Ba2GeS4 [Pnma]
functional: HSE
calculated Eg: 3.36 eV

rucklidgeite (PbBi2Te4)
functional: HSE
calculated Eg: 0.78 eV
experiment: band gap = 0.23 eV (an indirect gap, at 17 K, by angle-resolved photoemission, on a single crystal)

Ca3ZrSi2O9 [P21/c]
functional: diffusion Monte Carlo on cohesion (with LDA's fixed nodes, against r²SCAN)
ΔE_coh (DMC − DFT): -0.05 eV/atom

Ni4Ir [I4/mmm]
functional: r²SCAN
r2SCAN saturation magnetization μ_0M_s: 0.73 T
μ0H_a (r2SCAN, self-consistent): -4.7 T
theoretical limit of the maximum energy product (self-consistent r2SCAN): 0 kJ/m³
self-consistent magnetic hardness factor κ at the r2SCAN level: 0.00

(001)-oriented SrAg3Sb2 surface [C2/m]
functional: r²SCAN
surface energy γ: 0.49 J/m²

(103)-oriented WSi surface [P4/nmm]
functional: r²SCAN
surface energy γ: 2.76 J/m²

Y3CoAl3 [Cmcm]
functional: r²SCAN
maximum atomic magnetic moment μ_max: 1.58 Bohr magnetons
spontaneous magnetization: 0.00 T
magnitude of the spin polarisation P at the Fermi energy: 0.00 %
energy gain of the FM state over the most stable alternative spin configuration: -4 meV per magnetic atom

Hf2Ti3Ge4 [P2_1/c]
functional: r²SCAN
enthalpy of formation: -0.82 eV/atom

Cr23C6-type Fe23B6 [Fm-3m]
functional: r²SCAN+DMFT at 600 K with a fixed double counting
spectral weight on magnetic ions normalised to the total at the poorer edge of the DMFT energy gap, assigned 0 if there is no gap or a broad band sets it: 0.00 %
site-averaged persistent magnetic moment μ_Fe in DMFT: 1.05 Bohr magnetons

BaSbO2Cl [Cmcm]
functional: r²SCAN
volume per atom: 21.1 Å³/atom
experiment: volume = 20.63 Å³/atom (diffraction)

Pr2SnSi2Se8 [Cc]
functional: HSE
remark: 4f levels left out
calculated smallest direct band-gap energy Eg,dir: 2.37 eV
calculated Eg^SOC: 2.27 eV

La12Co6Pb [Im-3]
functional: r²SCAN
maximum atomic magnetic moment μ_max: 0.94 Bohr magnetons
spontaneous magnetization: 0.01 T
magnitude of the spin polarisation P at the Fermi energy: 1 %
energy gain of the FM state over the most stable alternative spin configuration: -17 meV per magnetic atom

(331)-oriented YZrFe4 surface [F-43m]
functional: r²SCAN
surface energy γ: 2.04 J/m²

Na3OBr antiperovskite
functional: AFQMC on the volume (with the RPA's size correction)
AFQMC bulk modulus: 30.5 GPa
AFQMC equilibrium volume: 18.80 Å³/atom
volume correction ΔV/V from AFQMC: 0.8 %
experiment: bulk modulus = 58.6 GPa (cubic)

BaRh2 [Fd-3m]
functional: r²SCAN
bulk modulus B0: 105 GPa

NaSi [C2/c]
functional: r²SCAN
magnetic moment per atom: 0.00 μB per atom